First-principles data

Within r²SCAN+SOC, orthorhombic Mg-Zn-La-Al compound MgZnLa2Al2 in #71 is found to have a volume of 25 Å³ per atom.

Rb2AgCuTe2 in P-6m2 was studied in r²SCAN50, where its volume equals 33 Å³ per atom.

Within mBEEF, trigonal Sr2CdH6 (strontium cadmium hydride) in #164 is found to have a volume of 13 Å³ per atom.

trigonal HfWCN in #156 was studied in MACE-MPA-0 (machine-learned potential), where its volume equals 12 Å³ per atom.

Experiment gives C5H6N2O5 (P-1) a volume of 9.51 Å³/atom (298 K, diffraction). Within HSE06+D3, C5H6N2O5 in P-1 is found to have a volume of 9 Å³ per atom.

Experiment gives Mo6Co7 (R-3m) at ambient pressure a volume of 12.90 Å³/atom (diffraction). Mo6Co7 mu phase (under an applied pressure of 3 GPa) was studied in GGA-PBEsol, where its volume equals 12 Å³ per atom.

Within GGA-PBEsol, tetragonal Ba4PBiO in #107 is found to have a volume of 34 Å³ per atom.

orthorhombic In2B2As3Sb in #42 was studied in r²SCAN, where its volume equals 22 Å³ per atom.

OsO3 in P6/mmm was studied in PBEsol+SOC, where its volume equals 10 Å³ per atom.

Within GGA-PBEsol, tetragonal RbTlCu2F6 (rubidium thallium copper fluoride) in #97 (under an applied pressure of 4 GPa) is found to have a volume of 13 Å³ per atom.

Within GGA-PBEsol, tetragonal MgSc2GeN4 in #121 (-0.5% strain applied along the [100] axis) is found to have a volume of 13 Å³ per atom.

orthorhombic Cd4MgZnSe4Te2 in #25 (under an applied pressure of 3 GPa) was studied in HSE06, where its volume equals 28 Å³ per atom.

Within CAM-B3LYP+SOC, CdPb3Zn4Se8 in P3m1 is found to have a volume of 29 Å³ per atom.

Within vdW-DF2, tetragonal Sr-Zn compound Sr3Zn in #123 (biaxially strained by +1% in the (001) plane) is found to have a volume of 43 Å³ per atom.

Within r²SCAN, trigonal Ru-Rh-Ni compound Ru4RhNi in #156 (under an applied pressure of 7.5 GPa) is found to have a volume of 13 Å³ per atom.

orthorhombic Fe-Co-Pt-Ni compound Fe5Co5PtNi in #44 (biaxially strained by -1% in the (001) plane) was studied in GGA-PBEsol, where its volume equals 11 Å³ per atom.

TlNa2AgO2 in I4/mmm was studied in GGA-PBEsol, where its volume equals 17 Å³ per atom.

trigonal Ta3CrAl2C2 (tantalum chromium aluminum carbide) in #156 (biaxially strained by +2% in the (0001) plane) was studied in LDA, where its volume equals 13 Å³ per atom.

Experimentally, C6H11F6N2P (P21/c) at ambient pressure has a volume of 9.88 Å³/atom (173 K, diffraction). monoclinic C6H11F6N2P in #14 (under an applied pressure of 2 GPa) was studied in r²SCAN+D3(BJ), where its volume equals 8 Å³ per atom.

When PtSn2 (Fm-3m) is measured, the volume is 22.19 Å³/atom (diffraction). Within rev-vdW-DF2, fluorite-type PtSn2 in #225 is found to have a volume of 24 Å³ per atom.

rhombohedral Li2AgAsI6 in #148 (under an applied pressure of 6 GPa) was studied in r²SCAN, where its volume equals 27 Å³ per atom.

Pt2ZnGe2 in P-3m1 was studied in TM (remark: doubtful: the cell isn't fully relaxed), where its volume equals 16 Å³ per atom.

hexagonal Nb4AlGeC2 in #187 was studied in HSE06, where its volume equals 14 Å³ per atom.

In the lab, unstrained Nb3Si (Pm-3m) shows a volume of 18.79 Å³/atom (diffraction). A15 Nb3Si in Pm-3n (+0.8% uniaxial strain along [001]) was studied in GGA-PBEsol, where its volume equals 16 Å³ per atom.